{"compound": "ReOF2", "system": "neutral Vac_F (site 2 of 2) in a sheet, 32-atom cell", "method": "DFT (r2SCAN)", "remark": "doubtful", "electron work function [eV]": 6.80}
{"compound": "ordered Zn0.4Cd0.6Se0.2Te0.8", "space_group": "P1", "method": "DFT (r2SCAN)", "conduction-band effective mass [m_0]": 0.10}
{"compound": "inverse spinel NiFe2O4", "space_group": "Imma", "system": "Cr substituting for Ni, 1 in 4", "method": "r2SCAN+rVV10", "total magnetization of the cell [μ_B]": 48, "maximum spin magnetic moment on a single atom [μ_B]": 4.002}
{"compound": "Ag2Cr3TaS8", "space_group": "R-3m", "system": "neutral S vacancy (next to 1 Ag and 3 Cr), 28-atom cell", "method": "r2SCAN+rVV10", "total magnetization of the cell [μ_B]": 18, "maximum spin magnetic moment on a single atom [μ_B]": 2.935}
{"compound": "Sn4Zn3CaSr2", "space_group": "C222", "method": "r2SCAN+rVV10", "mean density of states in a window of roughly ±0.4 eV centred on EF [states/eV per atom]": 0.242}
{"compound": "AlB2-type ScB2", "system": "P_B, 1 in 16", "method": "DFT (r2SCAN)", "unit-cell parameter a [Å]": 3.162, "c lattice constant [Å]": 3.572, "average distance from the dopant site to its 3 nearest neighbors [Å]": 1.944, "volume change per atom [%]": 2.562}
{"compound": "ordered Cs0.5K0.5CdSb", "space_group": "P-3m1", "method": "PET-MAD-S 1.6 (machine-learned potential)", "lowest optical-branch frequency at the BZ center (negative for an imaginary mode) [1/cm]": 35.64}
{"compound": "ordered In0.5Al0.25Ga0.25Se", "space_group": "P1", "method": "DFT-PBEsol", "mean separation ⟨d⟩ between gallium and its 4 closest neighbors [Å]": 2.432}
{"compound": "IrV8(110) surface", "space_group": "I4/mmm", "system": "12.6 Å film", "method": "DFT (r2SCAN)", "surface energy per unit area [J/m2]": 3.04}
{"compound": "BaAgBiS3", "space_group": "P21/m", "method": "DFT-PBEsol", "conduction-band effective mass [m_0]": 0.37}
{"compound": "Co2PtNi2", "space_group": "R-3m", "method": "r2SCAN+rVV10", "remark": "doubtful: it includes the strain energy of another functional's geometry", "formation energy per atom [eV atom⁻¹]": 0.05}
{"compound": "Mo3Ta5", "space_group": "I4mm", "system": "W_Ta (site 1 of 4), 1 in 20", "method": "hybrid DFT (HSE06)", "remark": "doubtful: it includes the strain energy of another functional's geometry", "substitutional energy [eV]": 0.07}
{"compound": "Ga6N5Sb", "space_group": "Pm", "method": "DFT (r2SCAN)", "unit-cell parameter a [Å]": 5.908, "cell parameter along the b axis [Å]": 3.300, "c lattice constant [Å]": 8.401}
{"compound": "ordered CaZn2In0.5Ga1.5", "space_group": "C222", "method": "DFT-PBEsol", "mean density of states in a window of roughly ±0.4 eV centred on EF [states/eV per atom]": 0.330}
{"compound": "ordered Cs2Rb0.5K0.25Na0.25As", "space_group": "Imm2", "method": "DFT (r2SCAN)", "remark": "doubtful: it includes the strain energy of another functional's geometry", "formation energy per atom [eV atom⁻¹]": -0.42}
{"compound": "Pd3Ta", "space_group": "P63/mmc", "method": "EAM (force field)", "average volume per atom [Å^3/atom]": 15.7, "experimental value": "Pd3Ta (I4/mmm): volume = 15.01 Å³/atom (diffraction)"}
{"compound": "ordered Mg0.2Zn0.8Rh(110) surface", "space_group": "P4/mmm", "system": "4.2 Å film", "method": "HISS", "mean density of states in a window of roughly ±0.2 eV centred on EF [states/eV per atom]": 0.460}
{"compound": "Rb2LiTiCl6", "space_group": "P-3m1", "system": "(10-10) surface, 18.1 Å film", "method": "hybrid DFT (HSE06)", "surface energy per unit area [J/m2]": 0.09}
{"compound": "Ni2Cu3Al2In3", "space_group": "Cm", "method": "DFT (LDA)", "mean density of states in a window of roughly ±0.4 eV centred on EF [states/eV per atom]": 0.323}
{"compound": "Co2Ru5", "space_group": "R-3m", "method": "PET-OMat-S (machine-learned potential)", "formation energy per atom [eV atom⁻¹]": 0.16}
{"compound": "ZrPd2Zn2", "space_group": "P4/mbm", "method": "DFT (r2SCAN)", "remark": "doubtful", "mean density of states in a window of roughly ±0.2 eV centred on EF [states/eV per atom]": 0.600}
{"compound": "MgAu2AgAl2", "space_group": "P-3m1", "method": "PET-MAD-S 1.6 (machine-learned potential)", "incompressibility [GPa]": 96}
{"compound": "ordered Hf0.75Zr0.25S2", "system": "sheet", "method": "N12-SX", "calculated width of the largest electronic gap close to EF [eV]": 2.155, "calculated energy of the lowest unoccupied state relative to the highest occupied state [eV]": 2.155}
{"compound": "In2Ca2SrAs4", "space_group": "C2/m", "method": "MS1", "remark": "doubtful: it includes the strain energy of another functional's geometry", "formation energy per atom [eV atom⁻¹]": -0.84}